Computed values

r2SCAN meta-GGA gives Nb$_{3}$VW$_{3}$ (space group Cm) a density of electronic states g(E) within roughly 0.4 eV on either side of the Fermi level of 0.819 states/eV per atom.
r2SCAN meta-GGA gives Pt at the Ni position in Mg$_{5}$Ni (space group P$\bar{6}$2m) (site fraction 1/6) a density of electronic states g(E) within roughly 0.4 eV on either side of the Fermi level of 0.411 states/eV per atom.
HSE06 hybrid DFT gives the (10$\bar{1}$1) facet of RaCd$_{2}$Sb$_{2}$ (space group P$\bar{3}$m1) (11.1 Å thin film) a calculated min. direct gap of 1.245 eV.
HSE06 hybrid DFT predicts that the (100) facet of AgZn$_{2}$BO$_{4}$ (space group I$\bar{4}$2m) (4.7 Å thin film) has a CBM depth below vacuum of 4.62 eV.
rVV10 predicts that rock-salt LaAs (space group Fm-3m) has a volume per atom of 30.3 A^3/atom. Experiment gives LaAs (Fm-3m) a volume of 28.72 Å³/atom (diffraction).
HSE06 hybrid DFT gives the (001) surface of HfNb2Ge (space group Cmcm) (4.1 Å film) a density of electronic states g(E) within roughly 0.2 eV on either side of the Fermi level of 0.801 states/eV per atom.
r2SCAN meta-GGA predicts that the (100) surface of Zr4NbN4 (space group I4/m) (7.1 Å film) has a surface energy per unit area of 2.16 J/m2.
PBEsol+SOC predicts that the (010) surface of CaMn2Bi2 (space group P21/m) (4.0 Å film) (remark: not the ground state) has a surface energy per unit area of 0.75 J/m2.